HfZrS4 (#166) (at 6 GPa) was studied in r²SCAN, where its density of states within about 0.2 eV of the Fermi energy equals 0.105 states/eV per atom.
PdNi3Ag2Sn2 (#6) was studied in r²SCAN, where its density of states within about 0.2 eV of the Fermi energy equals 0.557 states/eV per atom.
Within r²SCAN, SnBi (Fm-3m) is found to have a density of states within about 0.2 eV of the Fermi energy of 0.514 states/eV per atom, an isotropic shear modulus μ (Hill approximation) of 25.67 GPa, an E_VRH of 66.00 GPa, an elastic constant C11 of 122.1 GPa, an elastic constant C12 of 16.00 GPa and an elastic constant C44 of 15.04 GPa.
Within PBE, TiF (#194) (at 10 GPa) is found to have a density of states within about 0.2 eV of the Fermi energy of 0.953 states/eV per atom.
MnPtNi2 (#25) was studied in PBEsol, where its density of states within about 0.2 eV of the Fermi energy equals 1.093 states/eV per atom, its average Fermi velocity equals 2.358 10⁵ m/s, its spin polarization P close to the Fermi level equals -10.84 % and its highest spin magnetic moment among all atomic sites equals 3.433 Bohr magnetons.
PtRu3 (R-3m) (-4.5% uniaxial strain along [1-100]) was studied in PBE, where its density of states within about 0.2 eV of the Fermi energy equals 1.043 states/eV per atom, its average Fermi velocity equals 5.012 10⁵ m/s, its elastic strain energy equals 47.65 meV per atom and its applied uniaxial stress (σ > 0 for tension) equals -24.02 GPa.
Fe6PtPd (#123) (+1.2% shear strain between [100] and [001]) was studied in PBEsol, where its density of states within about 0.2 eV of the Fermi energy equals 1.135 states/eV per atom, its spin polarization P close to the Fermi level equals -51.72 %, its highest spin magnetic moment among all atomic sites equals 2.673 Bohr magnetons, its elastic strain energy equals 0.480 meV per atom and its σ_shear equals 1.043 GPa.
Within TPSS, D023 HfAl3 (#139) (+3% biaxial strain in the (110) plane) is found to have a density of states within about 0.2 eV of the Fermi energy of 0.278 states/eV per atom.
Within PBEsol, Fe2GaN3 (#44) (+2.4% biaxial strain in the (100) plane, other dimensions held) is found to have a density of states within about 0.2 eV of the Fermi energy of 0.625 states/eV per atom, an elastic strain energy of 17.52 meV per atom and an average in-plane stress (σ_xx + σ_yy)/2 (tensile > 0) of 10.95 GPa.
Ru4Ir (#8) (+3% uniaxial strain along [010]) was studied in PBE, where its density of states within about 0.2 eV of the Fermi energy equals 0.801 states/eV per atom.
Within revTPSS, CoNiSi4 (#166) (-0.75% uniaxial strain along [0001]) is found to have a density of states within about 0.2 eV of the Fermi energy of 0.174 states/eV per atom.
CdTiBi2 (#166) was studied in PBEsol, where its density of states within about 0.2 eV of the Fermi energy equals 0.721 states/eV per atom and its average Fermi velocity equals 4.914 10⁵ m/s.
Li2NbOsS6 (#148) (at 2 GPa) was studied in LDA, where its density of states within about 0.2 eV of the Fermi energy equals 0.706 states/eV per atom.
SiSn (Pm-3m) was studied in PBE, where its density of states within about 0.2 eV of the Fermi energy equals 0.559 states/eV per atom, its average Fermi velocity equals 13.53 10⁵ m/s and its relative total energy (C222 phase taken as zero) equals 163.2 meV per atom.
Within rSCAN, CoRu (#194) is found to have a density of states within about 0.2 eV of the Fermi energy of 1.198 states/eV per atom, a spin polarization P close to the Fermi level of 2.93 % and a highest spin magnetic moment among all atomic sites of 1.781 Bohr magnetons.
MoMnNi2 (#123) was studied in PBE (remark: not the ground state), where its density of states within about 0.2 eV of the Fermi energy equals 0.865 states/eV per atom, its spin polarization P close to the Fermi level equals -18.55 % and its highest spin magnetic moment among all atomic sites equals 3.239 Bohr magnetons.
Within AM05, TiTaSiGe (#47) (-3% biaxial strain in the (001) plane) (remark: doubtful: the average over energy may be far from the value at the Fermi level itself, and can even change the other way) is found to have a density of states within about 0.2 eV of the Fermi energy of 0.527 states/eV per atom.
Within PBE, Ag2CuAl2 (#71) (+1% biaxial strain in the (001) plane, other dimensions held) is found to have a density of states within about 0.2 eV of the Fermi energy of 0.299 states/eV per atom, an elastic strain energy of 1.966 meV per atom and an average in-plane stress (σ_xx + σ_yy)/2 (tensile > 0) of 2.019 GPa.
Within optB88-vdW, Zr2HfTaGe4 (Pmmm) (+0.5% biaxial strain in the (010) plane) is found to have a density of states within about 0.2 eV of the Fermi energy of 0.447 states/eV per atom.
L12 TiPd3 was studied in optB88-vdW (remark: doubtful), where its density of states within about 0.2 eV of the Fermi energy equals 0.358 states/eV per atom.
Within PBEsol, LaFeO3 (#221) is found to have a density of states within about 0.2 eV of the Fermi energy of 0.482 states/eV per atom, a spin polarization P close to the Fermi level of -63.80 % and a highest spin magnetic moment among all atomic sites of 2.417 Bohr magnetons. Experimentally, LaFeO3 (Pnma) has an ordered moment of 4 μB (for Fe, 290 K, neutron powder diffraction).
SiPt (#119) was studied in PBEsol, where its density of states within about 0.2 eV of the Fermi energy equals 0.458 states/eV per atom.
Within AM05, Zr3Ag (#221) is found to have a density of states within about 0.2 eV of the Fermi energy of 1.307 states/eV per atom and an average Fermi velocity of 2.812 10⁵ m/s.
Within PBEsol, Co2NiGe2Si (P3m1) is found to have a density of states within about 0.2 eV of the Fermi energy of 0.554 states/eV per atom.